First-principles data

Formula & Space group & Case & Functional & Remark & Highest Γ-point phonon frequency [1/cm] & experimental value \\
\hline
K1 O3 Ta1 & Pm-3m & -2.4% biaxial strain in the (001) plane & PBEsol & without LO-TO splitting & 628 & unstrained K1 O3 Ta1 (cubic perovskite, Pm-3m): highest zone-centre phonon 838 cm⁻¹ (232 K, infrared reflectance) \\
O1 Zn1 & F-43m & +3% biaxial strain in the (111) plane & PBEsol & without LO-TO splitting & 363 & O1 Zn1 (P63mc): highest zone-centre phonon 552 cm⁻¹ (the silent B1 mode, at 10 K, by inelastic neutron scattering, on a single crystal) \\
C2 Mo1 Ta1 & P-3m1 & on the lattice of TaNbC2 & PBEsol & without LO-TO splitting & 627 & - \\
rock salt BaO & - & at 6 GPa & PET-OMAD-S (machine-learned potential) & without LO-TO splitting & 123 & BaO (Fm-3m) at ambient pressure: highest zone-centre phonon 146 cm⁻¹ (infrared TO mode) \\
rock salt CsI & - & - & LDA & without LO-TO splitting & 72 & CsI (Pm-3m): highest zone-centre phonon 63.7 cm⁻¹ (give or take 1.7) \\
N2 Sc1 Y1 & P3m1 & - & PBEsol & without LO-TO splitting & 547 & - \\
Be1 Cl2 & P3121 & - & PBEsol & without LO-TO splitting & 601 & - \\
fluorite-type PtSn2 & - & - & PBEsol & without LO-TO splitting & 144 & - \\